Simulation summary

| Compound | Symmetry | System | Method | Volume [Å³ per atom] | expt. |
|---|---|---|---|---|---|
| TlBiS2 | R-3m | at 2 GPa | PET-OMAD-S (machine-learned potential) | 25.0 | TlBiS2 (R-3m) at ambient pressure: volume 26.59 Å³/atom (295 K, diffraction) |